Calculated properties

| Crystal | Space group | System | Functional | Magnetization M [μB/atom] | experiment |
|---|---|---|---|---|---|
| Sr2ZrRuO6 | I4/m, #87 | +2.4% biaxial strain parallel to (001) | DFT (r2SCAN) | 0.20 | - |
| CeZn5 | P6/mmm, #191 | - | DFT (PBE) | 0.19 | - |
| CoPt | Pm-3m | - | WC | 1.12 | CoPt (P4/mmm): saturation moment per atom = 1.2 μB (magnetization) |
| Mn | Im-3m | - | DFT (PBE) | 0.82 | - |